{"compound": "B2 MgAu", "space_group": "Pm-3m, cubic", "method": "PW91", "V/N [A^3/atom]": 18.1, "experiment": "volume = 17.31 Å³/atom (diffraction)"}
{"compound": "PtMoSi", "space_group": "P-62m, hexagonal", "system": "at 3 GPa", "method": "revPBE+SOC", "computed E_gap [eV]": 0.00}
{"compound": "ScInAlN₃", "space_group": "P3m1, trigonal", "method": "GW (G₀W₀@PBEsol)", "computed E_gap [eV]": 2.86}
{"compound": "Ni₂Pt₂GeSi₃", "space_group": "Pm, monoclinic", "system": "+1.6% uniaxial strain along [010], other dimensions held", "method": "RPBE", "remark": "doubtful: the k-mesh, or the interpolation on it, may be too coarse", "density of states N(E) averaged over approximately E_F ± 0.2 eV [states/eV per atom]": 0.312}